Calculated properties

r2SCAN gives Os7Zr4Ge6 (Im-3m, #229) a formation energy from the elements of -0.5 eV per atom.
r2SCAN predicts that AuK (P213, #198) has a formation energy from the elements of -0.2 eV per atom.
r2SCAN+U gives Fe3Co2Li3O8 (Im-3m, #229) a formation energy from the elements of -1.7 eV per atom.
r2SCANh predicts that TiGe53 (F-43m, #216) has a formation energy from the elements of 0.0 eV per atom.
r2SCAN gives NdMgNi4 (F-43m) a formation energy from the elements of -0.3 eV per atom.
r2SCAN gives IrRh5As3 (I-4m2, #119) a formation energy from the elements of -0.4 eV per atom.
r2SCAN predicts that LiZr2Ge2PS (P4/nmm) has a formation energy from the elements of -1.1 eV per atom.
r2SCAN+rVV10 gives AlLa3O (Pm-3m, #221) a formation energy from the elements of -1.5 eV per atom.
HSE06 gives Ti2HfO6 (C2/c, #15) a formation energy from the elements of -3.3 eV per atom.
r2SCAN predicts that CuSrC (P-3m1, #164) has a formation energy from the elements of -0.1 eV per atom.
r2SCAN predicts that Mo3B2 (P4/mbm, #127) has a formation energy from the elements of -0.4 eV per atom.
r2SCAN predicts that Pa2Mg2O7 (Fd-3m, #227) has a formation energy from the elements of -3.4 eV per atom.
r2SCAN gives EuB2O4 (R-3, #148) a formation energy from the elements of -2.8 eV per atom.
r2SCAN+rVV10 predicts that ScCsTeSe (P21/m, #11) has a formation energy from the elements of -1.7 eV per atom.
r2SCAN predicts that IrGe (Pnma, #62) has a formation energy from the elements of -0.3 eV per atom. Measurements on IrGe (Pnma) find a formation enthalpy of -66.21 kJ/mol (direct synthesis calorimetry).
r2SCAN+rVV10 gives W2RbO6F (C2, #5) a formation energy from the elements of -2.5 eV per atom.